Calculated properties

Crystal & Space group & Case & experimental value & Theory & Calculated smallest direct gap [eV] \\
\hline
RbPbCl3 & R-3, No. 148 & - & - & DFT-LDA & 3.506 \\
SnSe2 & R-3m, No. 166 & uniaxial strain ∥ [11-20]: +2% & unstrained SnSe2 (P-3m1): smallest direct gap = 1.62 eV (optical measurement) & DFT-LDA & 0.440 \\
InB2N3 & P63/m, No. 176 & - & - & r2SCAN+rVV10 & 2.470 \\
Cs2InBr5 & P4/mmm & - & - & PBEsol+D3(BJ) & 1.960 \\